Crystal & Symmetry & Case & Functional & Remark & Result & lab value \\
\hline
monoclinic Zr$_2$Ti$_2$Si$_3$ & C2/m, #12 & - & r2SCAN & - & average of the 6 shortest interatomic distances from the Si site 2.611 Å & - \\
tetragonal ScVFe$_2$C & P4/mmm, #123 & - & LDA & - & lowest optical-branch frequency at the BZ center (negative for an imaginary mode) 82.73 cm^-1 & - \\
trigonal AcAgTeO$_6$ & P312, #149 & - & MACE-MPA-0 (machine-learned potential) & - & mean atomic volume 15.6 Å³ per atom & - \\
full-Heusler TiFe2Ge & Fm-3m & - & r2SCAN & - & bulk modulus K 235 GPa & - \\
monoclinic In$_2$AlP$_3$ & C2/m, #12 & under biaxial strain of +2.25% in the (001) plane, other dimensions fixed & r2SCAN & - & average nearest-neighbor distance 2.529 Å; minimum first-shell coordination distance d$_{min}$ of P 2.272 Å; longest P–neighbour distance in the first coordination sphere 2.832 Å & - \\
orthorhombic WNb$_2$Cr$_2$N$_5$ & Imm2, #44 & - & optB88-vdW & - & magnetic moment per atom 0.44 Bohr magnetons per atom & - \\
monoclinic C$_5$H$_4$N$_2$O$_2$ & P2$_1$/m, #11 & at 1 GPa & r²SCAN+D3(BJ) & - & cell parameter a 5.818 Å; lattice parameter b 5.832 Å; c-axis length 7.390 Å; crystallographic density D$_x$ 1.762 g/cc; average nearest-neighbor distance 1.155 Å; minimum first-shell coordination distance d$_{min}$ of O 1.049 Å & C5H4N2O2 (P21/m): a = 6.008, b = 6.352, c = 7.483 Å (single crystal, 293 K, single-crystal X-ray diffraction, on the paper's own axes) \\
Ag3AlS4 & Amm2 & - & HSE12s & doubtful: it includes the strain energy of another functional's geometry & total energy with respect to the I-42m-ordered phase 10.47 meV atom⁻¹ & - \\
orthorhombic Mg$_3$MoN$_4$ & Pmn2$_1$, #31 & under biaxial strain of +1.5% in the (010) plane, other dimensions fixed & r2SCAN & - & theoretical VBM–CBM gap 3.37 eV & - \\
rhombohedral GeSb$_2$Te$_4$ & R-3m, #166 & +4.5% equibiaxial strain in (0001) & PBEsol & - & N(E) within ~0.2 eV of E$_F$ 0.488 states/eV per atom; average in-plane normal stress (+ tensile, − compressive) 1.534 GPa & - \\
tetragonal CeMnFeGe$_2$ & I-4m2, #119 & - & PBEsol & doubtful & magnetic moment per atom 0.59 Bohr magnetons per atom & - \\
bcc Sr & - & -1.5% equibiaxial strain in (111) & r²SCAN+rVV10 & - & N(E) within ~0.2 eV of E$_F$ 1.381 states/eV per atom; average Fermi velocity 2.822 10⁵ m/s; strain-induced change in total energy 2.281 meV atom⁻¹; average in-plane normal stress (+ tensile, − compressive) -0.469 GPa & - \\
tetragonal BeTl$_2$GeTe$_4$ & I-42m, #121 & ordered I-42m structure with 100% unlike-atom pairs & r2SCAN & - & cell parameter a 8.555 Å; c-axis length 6.670 Å; crystallographic density D$_x$ 6.809 g/cc; average nearest-neighbor distance 2.729 Å & - \\
rhombohedral Ga$_4$Al$_2$PSb$_5$ & R3, #146 & under biaxial strain of -4.5% in the (10-10) plane, other dimensions fixed & r2SCAN & - & strain-induced change in total energy 55.44 meV atom⁻¹; average in-plane normal stress (+ tensile, − compressive) -7.753 GPa & - \\
monoclinic PtNiSi$_2$ & Pm, #6 & -0.8% equibiaxial strain in (001) & LAK & - & N(E) within ~0.4 eV of E$_F$ 0.277 states/eV per atom & - \\
rhombohedral Mg$_3$In$_2$O$_6$ & R3m, #160 & - & PBEsol & - & bulk modulus K 129 GPa & - \\